Calculated properties

crystal & symmetry & case & functional & volume [Å³ per atom] & experiment \\
\hline
ScAsO4 & Cmcm & - & r2SCAN & 14.0 & - \\
Sc3Os3BeSi2 & P-62m & - & r2SCAN & 14.8 & - \\
MgIn$_{2}$ZrN$_{4}$ & Pmn2$_{1}$ & - & r2SCAN & 14.8 & - \\
RbYS2 & R-3m & - & HSE06 & 27.4 & volume 26.95 Å³/atom (302 K, diffraction) \\
SiCH6Br2 & Cm & - & r2SCAN+D4 & 15.4 & - \\
Ba$_{4}$Fe$_{6}$O$_{13}$ & I-43m & - & r2SCAN+U & 19.4 & - \\
NaNbSe$_{2}$ & P6$_{3}$/mmc & - & r2SCAN & 20.4 & volume 20.10 Å³/atom (diffraction) \\
ordered In$_{0.5}$Al$_{0.5}$F$_{3}$ & P2$_{1}$/c & - & r2SCAN & 12.9 & - \\
CsTlCr$_{2}$Cl$_{6}$ & Cc & - & r2SCAN+U+rVV10 & 25.7 & - \\
B14Se5 & Cm & - & r2SCAN+rVV10 & 12.9 & - \\
PtScN & P4/nmm & - & r2SCAN & 13.0 & - \\
ScNbO$_{4}$ & I4$_{1}$/a & - & r2SCAN & 10.9 & - \\
La4O4(O2)F2 & Pmm2 & - & r2SCAN & 16.7 & - \\
Sr$_{2}$ScF$_{7}$ & P2$_{1}$/c & - & r2SCAN & 13.6 & - \\
FeNbMoO$_{7}$ & P6$_{3}$ & - & r2SCAN & 19.5 & - \\
Ca(OH)$_{2}$ & Pna2$_{1}$ & - & r2SCAN+D3 & 10.3 & Ca(OH)2 (P-3m1): volume 11.04 Å³/atom (diffraction) \\
Cs$_{2}$AgAlF$_{6}$ & Fm-3m & - & r2SCAN & 16.4 & - \\
FeRu$_{3}$ & P6$_{3}$/mmc & - & r2SCAN & 13.1 & - \\
ScTiFe$_{3}$Ge & P6$_{3}$mc & - & r2SCAN & 14.2 & - \\
Rb2GeS3 & C2/m & - & PBE & 32.5 & volume 30.40 Å³/atom (296 K, diffraction) \\
RbLaBe4P4 & P4/mmm & no spin & r2SCAN & 17.7 & - \\
Li4CaTe3 & R-3m & - & PBE & 25.4 & - \\
LiAgO$_{2}$ & C2/m & - & r2SCAN & 10.8 & - \\
BaTl2 & P63/mmc & - & r2SCAN & 34.6 & - \\